| compound | space group | experimental value | functional | volume [Å³ per atom] |
|---|---|---|---|---|
| spinel HgCr2Se4 | - | - | r²SCAN | 22.7 |
| cubic VIr2Zn | Fm-3m | - | GGA-PBE | 13.9 |
| hexagonal Ti5NbAl3 | P63/mmc | - | r²SCAN | 16.5 |
| β-TeI | C2/m | volume = 37.97 Å³/atom (diffraction) | r2SCAN+D4 | 39.7 |
| tetragonal ReOCl4 | I4 | - | r2SCAN+rVV10 | 23.1 |
| monoclinic MnFeCo3 | C2/m | - | r²SCAN | 11.6 |
| DyRu2B2 | Fddd | - | GGA-PBE | 14.4 |
| triclinic TlHf2TaO8 | P1 | - | r²SCAN | 11.8 |
| tetragonal LuBiO2Cl2 | P4mm | - | r2SCAN+rVV10 | 17.1 |
| BeCN2 | Fdd2 | - | r²SCAN | 9.5 |
| monoclinic Mg7Zr2S11 | C2/m | - | GGA-PBEsol | 19.1 |
| cubic U2Ta6N7 | Fm-3m | - | r²SCAN | 12.1 |
| Ni2SiP3 | Pm | - | DFT-LDA | 13.2 |
| monoclinic SmZrF7 | P21 | volume = 15.87 Å³/atom (diffraction) | PBE0 | 16.4 |
| orthorhombic WMoO6 | Pmc21 | - | r2SCAN+rVV10 | 12.3 |
| tetragonal K10Pd5Cl24 | P4/mmm | - | HSEsol | 28.4 |
| LaNiC2 | I41md | - | r²SCAN | 14.3 |
| monoclinic Na5VO4(SO4) | Pc | - | r²SCAN | 14.7 |
| Li2CrH4 | Imma | - | r²SCAN | 8.8 |
| hexagonal CrTa3O6 | P6322 | - | GGA-PBE | 11.6 |
| Ca2WPN5 | Pmc21 | - | r²SCAN | 11.9 |
| tetragonal Cs2HgPdI6 | I4/mmm | - | r2SCAN+rVV10 | 40.7 |
| rhombohedral ScCrO3 | R-3 | - | r2SCAN+rVV10 | 10.6 |
| tetragonal Cs2CuFeBr6 | I4/mmm | - | r2SCAN+rVV10 | 28.8 |